Computed values

formula	space group	expt.	method	volume per atom [A^3/atom]
As2 Mg3	Fdd2	As2 Mg3 (Pn-3m): volume = 22.70 Å³/atom (diffraction)	r²SCAN+rVV10	22.9